[HSE03] trigonal InSiTe3 (P-31m, #162), +3% shear strain between [11-20] and [1-100]: calculated bandgap energy = 0.75 eV
[r²SCAN] hexagonal AlO4P (P6_422, #181), +2% biaxial strain in the (0001) plane: electron effective mass m* = 0.54 m0
[WC] In2PdAu3Sn3 (P3m1): electronic density of states near the Fermi level (within about 0.2 eV) = 0.355 states/eV per atom
[HSE] ZnSnGeO5 (C2/c): calculated direct band gap = 3.763 eV
[GGA-PBEsol] orthorhombic ordered In0.5Al0.5As0.25Sb0.75 (Fmm2, #42) (remark: without LO-TO splitting): highest-frequency Γ mode without LO–TO splitting = 320 cm-1
[rev-vdW-DF2] trigonal ordered W0.75Mo0.25Se0.5Te1.5 (P3m1, #156): calculated bandgap energy = 0.41 eV
[GGA-PBEsol] rhombohedral Cd3SSe4Sn2 (R3m, #160) (remark: doubtful: the gap is so narrow that the bands may be inverted): hole conductivity effective mass (directional harmonic mean) = 0.714 m0
[SCAN] monoclinic OS2Se3Sn4Te2 (Pm, #6), +2.4% biaxial strain in the (001) plane: electronic density of states near the Fermi level (within about 0.4 eV) = 0.198 states/eV per atom
[vdW-DF-C09] orthorhombic CSi4 (Imm2, #44): electronic density of states near the Fermi level (within about 0.2 eV) = 0.054 states/eV per atom
[HSE] triclinic AsB4Ga2In2P7 (P1, #1), P1 order with 25% unlike pairs: calculated bandgap energy = 0.85 eV
[GGA-PBEsol] Mn3Ir4 (I4/mmm): electron spin polarization in an energy window around EF = 2.89 %, maximum site-projected spin moment = 0.704 μ_B
[GFN1-xTB (tight binding)] TaW8 (I4/mmm): atomic volume = 16.6 Å³/atom
[HSE] monoclinic Al2CdO4 (P2_1/m, #11), -1% biaxial strain in the (001) plane: calculated direct band gap = 4.166 eV
[vdW-DF3-opt2] monoclinic Cu2GeSe3 (Cm, #8): calculated bandgap energy = 0.00 eV; vs experiment: Cu2GeSe3 (diamond type): band gap 0.8 eV
[GGA-PBEsol] hexagonal AuO2Sb (P6_3/mmc, #194): lowest zone-centre optic mode frequency (negative when imaginary) = -106.2 cm-1
[LDA] trigonal ordered Cd0.5Zn0.5S (P3m1, #156): electron effective mass m* = 0.15 m0
[GGA-PBEsol] hexagonal SiTaTi (P-62m, #189): atomic volume = 15.4 Å³/atom
[r²SCAN] orthorhombic LuSi2Zr (Amm2, #38): atomic volume = 18.6 Å³/atom
[GGA-PBEsol] orthorhombic ZnGeN2 (Pna21), -1% uniaxial strain along [001]: atomic volume = 11.3 Å³/atom; vs experiment: unstrained ZnGeN2 (Pna21): volume 11.40 Å³/atom (diffraction)
[GGA-PBEsol] hexagonal CsPZn (P-6m2, #187), -1.6% uniaxial strain along [1-100]: hole conductivity effective mass (directional harmonic mean) = 0.256 m0, total energy per atom referenced to zero strain = 2.076 meV per atom, stress along the uniaxial loading direction (positive for tension) = -1.463 GPa
[GGA-PBEsol] monoclinic ordered In0.4Ga0.6P0.8Sb0.2 (Cm, #8): electron effective mass m* = 0.06 m0
[r²SCAN] Ge7S3SeTe3 (R3m): atomic volume = 24.2 Å³/atom
[GGA-PBEsol] TiRhCoSn (R3m): formation energy = -0.54 eV atom⁻¹
[SevenNet-l3i5 (machine-learned potential)] Al2Ga2S5Se (C2), -1.5% biaxial strain in the (001) plane: total energy per atom referenced to zero strain = 4.966 meV per atom, mean in-plane stress σ∥ (positive = tensile) = -2.892 GPa
[BLYP] Hf5C4As (Immm): electronic density of states near the Fermi level (within about 0.2 eV) = 0.175 states/eV per atom
[sX-LDA] monoclinic Ba2Na2SeTe2 (C2/m, #12): calculated direct band gap = 2.193 eV
[vdW-DF] tetragonal Mo4Ti3 (I4/mmm, #139), on the lattice of V3Mo4: electronic density of states near the Fermi level (within about 0.2 eV) = 1.250 states/eV per atom
[LDA] tetragonal Ni2RuW5 (P-4m2, #115): electronic density of states near the Fermi level (within about 0.2 eV) = 0.835 states/eV per atom
[r²SCAN] tetragonal As2BaCrCu (I-4m2, #119), spins 120° spiral: electronic density of states near the Fermi level (within about 0.4 eV) = 0.586 states/eV per atom, maximum site-projected spin moment = 3.000 μ_B
[r²SCAN] tetragonal Co2Lu3Zn (P4/mmm, #123), on the lattice of Y3Co2Zn: electronic density of states near the Fermi level (within about 0.2 eV) = 0.621 states/eV per atom, electron spin polarization in an energy window around EF = 15.20 %, Hill shear modulus = 40.26 GPa, Young's modulus (Voigt–Reuss–Hill average) = 96.35 GPa, elastic modulus C11 = 117.5 GPa, elastic modulus C12 = 18.26 GPa
[GGA-PBEsol] Ag2Pd3Sn (C2/m): formation energy = -0.33 eV atom⁻¹
[GGA-PBEsol] orthorhombic Ag3CoNi4 (Cmmm, #65): electronic density of states near the Fermi level (within about 0.2 eV) = 1.253 states/eV per atom, electron spin polarization in an energy window around EF = -74.24 %, maximum site-projected spin moment = 1.866 μ_B